Compound, Symmetry, lab value, Functional, Result
GdMoO4 (gadolinium molybdenum oxide), #141, -, r2SCAN+U, quadrupole coupling size (Mo) 0.751 MHz; highest NQR line (Mo) 0.225 MHz; field gradient Vzz (O) -4.39 ×10²¹ V/m²; field gradient's asymmetry (O) 0.52; quadrupole coupling size (O) 2.72 MHz; highest NQR line (O) 0.779 MHz
RbAgMnBr6 (rubidium silver manganese bromide), #149, -, r2SCAN+U+rVV10, site moments (Ag) -0.44 μB; site moments (Mn) 4.44 μB; site moments (Br) -0.17 μB
K2Pt(CN)4Br2, #14, -, r2SCAN meta-GGA, energy above hull 335 meV/atom; cohesive energy 4.87 eV/atom; density 3.32 g/cm³; formation energy with spin-orbit coupling -0.282 eV/atom
FrMnVF6 (francium manganese vanadium fluoride), #74, -, r2SCAN+U, largest spin moment within a sphere 4.21 μB; mean spin splitting in the top 1 eV of filled states 0.056 eV; mean spin splitting in the bottom 1 eV of empty states 0.011 eV; best other order less best altermagnet -0.1 meV per magnetic atom
NaInSi2O6, #15, "bulk modulus 109 GPa (single crystal, single-crystal X-ray diffraction in a diamond anvil cell to 7.83 GPa)", r2SCAN meta-GGA, bulk modulus 110 GPa
SrNi2(AsO4)2·2H2O, C2/m, -, r2SCAN+U, gap slope with pressure 26.4 meV/GPa; theoretical gap slope with log volume -2.66 eV; theoretical least direct gap slope with log volume -2.66 eV; log moment slope with log volume -0.01; hydrostatic bulk modulus 101 GPa
AgCdGaTe3 (silver cadmium gallium telluride), #8, -, r2SCAN+rVV10, mean Bader basin volume (Ag) 25.2 Å³; mean Bader basin volume (Cd) 24.3 Å³; mean Bader basin volume (Ga) 18.5 Å³; mean Bader basin volume (Te) 40.7 Å³
OsTe2, Pnnm, -, r2SCAN shifted to the HSE06 gap, refractive index at 589 nm (along a) 5.18; refractive index at 589 nm (along b) 4.78; refractive index at 589 nm (along c) 4.45
AgIn2AsS2, #119, -, r2SCAN+rVV10, bulk over shear modulus 3.53; longitudinal sound speed 4.04 km/s; transverse sound speed 1.83 km/s; mean sound speed 2.06 km/s; Debye temperature 209 K; minimum lattice thermal conductivity 0.49 W/(m K)
Zr3Cu4Zn4 intermetallic, #12, -, r2SCAN meta-GGA, absorption of a small sphere in water (400 to 700 nm) 18 μm²/μm³; absorption of a small sphere in water (700 to 1350 nm) 6.0 μm²/μm³
La4Ti3O12 (lanthanum titanium oxide), #2, La4Ti3O12 (R-3): volume 12.33 Å³/atom (diffraction), r2SCAN meta-GGA, volume 13.0 Å³ per atom
Sr2CaTe3 (strontium calcium telluride), #164, -, r2SCAN+SOC, valence spin splitting 0.00 meV; valence spin splitting coefficient α 0.00 eV Å; conduction spin splitting 0.00 meV; conduction spin splitting coefficient α 0.00 eV Å
Ba3Sr2Ir intermetallic, #15, -, r2SCAN+rVV10, net spin moment (with spin-orbit coupling) 0.26 μB per formula unit
BiAlSe2, C2/c, -, r2SCAN+rVV10, bulk modulus 66 GPa
C14H12CdN4OS2, C2/c, -, r2SCAN+rVV10, nearest neighbours (N–H) 1.02 Å; nearest neighbours (C–H) 1.08 Å; nearest neighbours (C–N) 1.17 Å; nearest neighbours (C–C) 1.39 Å; nearest neighbours (C–O) 1.39 Å; nearest neighbours (C–S) 1.64 Å
WP4O12, #15, -, r2SCAN+U, formation energy -2.25 eV per atom